{"compound": "MnCo2Al", "space_group": "Fm-3m", "method": "DFT (r2SCAN)", "length of lattice vector a [Å]": 5.661, "mass density [g/cm^3]": 7.313, "average nearest-neighbor distance ⟨dNN⟩ [Å]": 2.451, "min. Al–1NN distance [Å]": 2.451, "maximum distance from Al to its first-shell neighbors [Å]": 2.451, "expt.": "a = 5.765 Å (polycrystal, 295 K, X-ray diffraction)"}
{"compound": "tetragonal Ni2Sn", "space_group": "P4/nmm, #129", "method": "DFT-PBEsol", "length of lattice vector a [Å]": 3.696, "cell length c [Å]": 6.132, "mass density [g/cm^3]": 9.361, "average nearest-neighbor distance ⟨dNN⟩ [Å]": 2.496}
{"compound": "monoclinic Cd3STe2", "space_group": "Cm, #8", "method": "DFT-PBEsol", "length of lattice vector a [Å]": 7.665, "lattice constant b [Å]": 4.438, "cell length c [Å]": 10.88, "mass density [g/cm^3]": 5.606, "average nearest-neighbor distance ⟨dNN⟩ [Å]": 2.663, "mean Te–neighbor distance (4 nearest neighbors) [Å]": 2.777}
{"compound": "RuGa2", "space_group": "Fddd", "system": "+2% biaxial strain in the (100) plane", "method": "DFT (r2SCAN)", "length of lattice vector a [Å]": 4.666, "lattice constant b [Å]": 8.350, "cell length c [Å]": 8.855, "mass density [g/cm^3]": 9.261, "average nearest-neighbor distance ⟨dNN⟩ [Å]": 2.593, "min. Ru–1NN distance [Å]": 2.593, "expt.": "RuGa2 (orthorhombic TiSi2 type, Fddd): a = 8.19, c = 8.712 Å (ceramic, powder XRD, on the paper's own axes)"}
{"compound": "L12 VPd3", "method": "DFT (r2SCAN)", "length of lattice vector a [Å]": 3.875, "mass density [g/cm^3]": 10.57, "average nearest-neighbor distance ⟨dNN⟩ [Å]": 2.740}
{"compound": "monoclinic TCNE", "space_group": "P21/c, #14", "system": "at 0.5 GPa", "method": "r²SCAN+D3(BJ)", "length of lattice vector a [Å]": 6.814, "lattice constant b [Å]": 5.947, "cell length c [Å]": 9.321, "mass density [g/cm^3]": 1.474, "average nearest-neighbor distance ⟨dNN⟩ [Å]": 1.195, "min. C–1NN distance [Å]": 1.153, "expt.": "C6N4 (P21/c): b = 6.21 Å (295 K, X-ray diffraction, on the paper's own axes)"}
{"compound": "eitelite Na2MgC2O6", "method": "DFT (r2SCAN)", "length of lattice vector a [Å]": 4.924, "cell length c [Å]": 16.18, "mass density [g/cm^3]": 2.791, "average nearest-neighbor distance ⟨dNN⟩ [Å]": 1.549, "expt.": "a = 4.942, c = 16.406 Å (diffraction), density = 2.729 g/cm³ (288 K)"}
{"compound": "trigonal Sc2AlN3", "space_group": "P-3m1, #164", "system": "-1% (0001) biaxial strain", "method": "DFT (r2SCAN)", "length of lattice vector a [Å]": 3.060, "cell length c [Å]": 7.560, "mass density [g/cm^3]": 4.303, "average nearest-neighbor distance ⟨dNN⟩ [Å]": 2.152, "min. N–1NN distance [Å]": 2.095, "maximum distance from N to its first-shell neighbors [Å]": 2.210}
{"compound": "monoclinic Sn2PtS4Se2", "space_group": "C2/m, #12", "method": "r²SCAN+D3(BJ)", "length of lattice vector a [Å]": 13.06, "lattice constant b [Å]": 3.684, "cell length c [Å]": 8.853, "mass density [g/cm^3]": 5.815, "average nearest-neighbor distance ⟨dNN⟩ [Å]": 2.483, "conventional unit cell angle β [°]": 105.4}
{"compound": "orthorhombic TiCoNiZn", "space_group": "F222, #22", "method": "DFT (r2SCAN)", "length of lattice vector a [Å]": 5.494, "lattice constant b [Å]": 5.493, "cell length c [Å]": 6.386, "mass density [g/cm^3]": 7.956, "average nearest-neighbor distance ⟨dNN⟩ [Å]": 2.514, "mean Co–neighbor distance (12 nearest neighbors) [Å]": 2.592}
{"compound": "hexagonal xenon", "space_group": "P63/mmc, #194", "method": "HSE06+D3", "length of lattice vector a [Å]": 4.675, "cell length c [Å]": 7.642, "mass density [g/cm^3]": 3.015, "average nearest-neighbor distance ⟨dNN⟩ [Å]": 4.675, "min. Xe–1NN distance [Å]": 4.675, "maximum distance from Xe to its first-shell neighbors [Å]": 4.678, "expt.": "Xe (P63/mmc): a = 4.34 Å (film, 26 K); Xe (fcc, Fm-3m): density = 3.66 g/cm³ (88 K)"}
{"compound": "tetragonal ordered Ba0.75Ca0.25Se", "space_group": "P4/mmm, #123", "system": "uniaxial [110] strain of -1.5%", "method": "DFT (r2SCAN)", "length of lattice vector a [Å]": 4.582, "cell length c [Å]": 12.97, "mass density [g/cm^3]": 4.684, "average nearest-neighbor distance ⟨dNN⟩ [Å]": 3.134, "min. Ba–1NN distance [Å]": 3.153, "maximum distance from Ba to its first-shell neighbors [Å]": 3.424}
{"compound": "CABB double perovskite", "system": "at 6 GPa", "method": "hybrid DFT (HSE06)", "length of lattice vector a [Å]": 10.78, "mass density [g/cm^3]": 5.638, "average nearest-neighbor distance ⟨dNN⟩ [Å]": 2.889, "min. Bi–1NN distance [Å]": 2.742, "maximum distance from Bi to its first-shell neighbors [Å]": 2.742, "ΔV/V [%]": -15.83, "expt.": "Cs2AgBiBr6 (cubic double perovskite, Fm-3m) at ambient pressure: a = 11.278 Å (300 K, neutron powder diffraction)"}
{"compound": "tetragonal SrAuIn2Ge", "space_group": "I4mm, #107", "system": "uniaxial [110] strain of +1%", "method": "DFT (r2SCAN)", "length of lattice vector a [Å]": 4.570, "cell length c [Å]": 11.85, "mass density [g/cm^3]": 7.879, "average nearest-neighbor distance ⟨dNN⟩ [Å]": 2.812, "min. Au–1NN distance [Å]": 2.519, "maximum distance from Au to its first-shell neighbors [Å]": 2.800}
{"compound": "cubic ScNi4Au", "space_group": "F-43m, #216", "method": "DFT (r2SCAN)", "length of lattice vector a [Å]": 6.755, "mass density [g/cm^3]": 10.27, "average nearest-neighbor distance ⟨dNN⟩ [Å]": 2.521, "expt.": "a = 6.828 Å (MgSnCu4 type, X-ray powder diffraction)"}
{"compound": "ScMnRhPt", "space_group": "F-43m", "method": "DFT (r2SCAN)", "length of lattice vector a [Å]": 6.319, "mass density [g/cm^3]": 10.47, "average nearest-neighbor distance ⟨dNN⟩ [Å]": 2.736}